Zn2SSe [P3m1], -1.6% biaxial strain in the (0001) plane by r2SCAN -> lattice constant a 3.839 Å, lattice constant c 12.94 Å, density 4.862 g/cm³, mean distance to the nearest neighbour 2.359 Å, shortest distance from Se to its first shell of neighbours 2.402 Å, longest distance from Se to its first shell of neighbours 2.452 Å
tantalum(V) oxide (Ta₂O₅) [Pmmn, No. 59] by MACE-MPA-0+D3(BJ) (machine-learned potential) -> energy relative to the I4/mmm structure -172.9 meV/atom
K₂Ge₂Br₃I₃ [Cm, No. 8] by LAK -> hole mass (harmonic mean over directions) 0.056 m_e
wolframite nickel(II) tungstate, -2.4% axial strain in the [100] direction by PBE -> longest distance from Ni to its first shell of neighbours 2.070 Å, mean transverse strain 0.711 %
linnaeite (tricobalt tetrasulfide), +1.6% axial strain in the [001] direction by PET-MAD-S 1.6 (machine-learned potential) -> energy relative to the unstrained cell 2.182 meV/atom, uniaxial stress, positive in tension 3.018 GPa
Rb3Na2Br5 [I4/mmm], +4.5% biaxial strain in the (001) plane by PBE -> volume 41 Å³ per atom
LN (LiNbO₃) [C2/m, No. 12], ε_biax = -2.25% in the (010) plane by PBE (remark: doubtful) -> mean electron effective mass 1.48 electron masses
Pb3WO5BrCl [Cmcm], -1% biaxial strain in the (010) plane by r2SCAN -> longest distance from Br to its first shell of neighbours 3.130 Å, strain normal to the (010) plane 1.411 %
BaLaBiCl₈ [C2, No. 5], uniaxial ε_[010] = +2%, ε⊥ = 0 by HSE06@PBE -> theoretical band gap 4.4 eV
HfNiGeSi [Pm, No. 6], ε_biax = +1.2% in the (001) plane by PBE -> volume 16 Å³ per atom
aluminum orthophosphate (AlPO₄) [I-4, No. 82], -2.25% biaxial strain in (001), no Poisson relaxation by optB88-vdW -> theoretical smallest direct gap 5.902 eV
SiGe [Pmm2, No. 25], +3% biaxial strain in (001), no Poisson relaxation by Tersoff (force field) -> lowest optical phonon at the zone centre (negative if imaginary) 88.61 cm⁻¹
chromium(II,III) fluoride (Cr₂F₅) [C2/c, No. 15], opposite spins on successive (001) layers by vdW-DF2 -> net magnetic moment 0.0 μB per atom
C40 chromium disilicide, +1.2% axial strain in the [0001] direction by HSEsol -> theoretical smallest direct gap 1.614 eV [measured: unstrained CrSi2 (P6222): smallest direct gap 0.67 eV (optical absorption)]
CSi₇ [R3, No. 146] by GFN1-xTB (tight binding) (remark: without LO-TO splitting) -> highest zone-center phonon frequency 571 cm⁻¹
CoCu [P6₃/mmc, No. 194] by r2SCAN -> net magnetic moment 0.9 μB per atom
Ga₂AlSb₃ [C222₁, No. 20] by PBEsol -> bulk modulus 53 GPa
rutile stannic oxide by LDA -> bulk modulus 207 GPa [measured: bulk modulus 212.3 GPa (single crystal, 298 K, ultrasonic pulse superposition)]
HfSnO4 [Cmmm], -2.4% uniaxial strain along [100] by HSE06@PBE -> theoretical smallest direct gap 4.350 eV
α-NiS [P63/mmc] by r2SCAN (remark: doubtful) -> mean Fermi velocity 3.423 10⁵ m/s
anti-NiAs-type niobium mononitride, initialized in the NiAs-type phase by PBE -> volume 11 Å³ per atom [measured: volume 10.55 Å³/atom (diffraction)]
TiSn2S4Se2 [P-3m1] by PBE+D3(BJ) (remark: doubtful: the gap is so narrow that the bands may be inverted) -> hole mass (harmonic mean over directions) 0.403 m_e
WRuSi [P-62m, No. 189] by PBEsol (remark: without LO-TO splitting) -> highest zone-center phonon frequency 450 cm⁻¹
NiFe₂ [I4/mmm, No. 139] by PBEsol -> theoretical band gap 0.0 eV
InSbSe3 [R3m], on the lattice of BiSbSe3 by LDA -> lowest optical phonon at the zone centre (negative if imaginary) 44.11 cm⁻¹
Ga₂Al₂As₃Sb [Pm, No. 6] by r2SCAN -> volume 24 Å³ per atom
HfSnSi2O8 [I-4m2], -1.5% uniaxial strain along [001] by PBEsol -> mean electron effective mass 0.42 electron masses
carbon dioxide (CO₂) [P6₂22, No. 180] by PET-OMAD-S (machine-learned potential) -> volume 8 Å³ per atom [measured: CO2 (Pa-3): volume 14.82 Å³/atom (150 K, diffraction)]
Sn₄S₅Se₃ [R3m, No. 160], -0.75% axial strain in the [1-100] direction by r2SCAN -> mean electron effective mass 0.37 electron masses
sodium tetrachlorobismuthate (NaBiCl₄), sheet, biaxial in-plane strain ε = +1% by PBEsol -> ionization potential 7.5 eV
RuCoNiGe₆ [P3m1, No. 156] by PBEsol -> density of states within about 0.2 eV of the Fermi level 0.440 states/eV per atom
NaCl-type mercuric sulfide, at 2 GPa by PBEsol -> volume 20 Å³ per atom [measured: HgS (F-43m) at ambient pressure: volume 25.05 Å³/atom (diffraction)]